According to SevenNet-l3i5 (machine-learned potential), a neutral missing Au atom in PdNiAuIn (space group Pmmm, #47) (32-atom cell, μ_i = μ_i(pure element)) has a formation enthalpy of 1.12 eV.
At the DFT (LDA) level, NiI3 (space group R-3) (remark: doubtful: it includes the strain energy of another functional's geometry) shows a formation energy of -0.42 eV atom⁻¹.
According to DFT-HSE06, a N dopant on an O site (site 1 of 2) in strontium zincate (space group Pna21, #33) (1 of 16 replaced) has a theoretical largest gap near E_F of 2.438 eV, a theoretical HOMO-LUMO energy gap ΔE_HL of 2.438 eV, a cell spin magnetic moment of 1 μ_B and a largest local spin magnetic moment μ_spin of 0.576 μ_B. In experiments on SrZnO2 (Pnma), the band gap is 3.95 eV (nanostructure, optical absorption edge).
According to DFT-HSE06, the (100) face of In2Al3N5 (space group C2, #5) (film thickness 14.6 Å) has an ionization potential (IP) of 4.48 eV.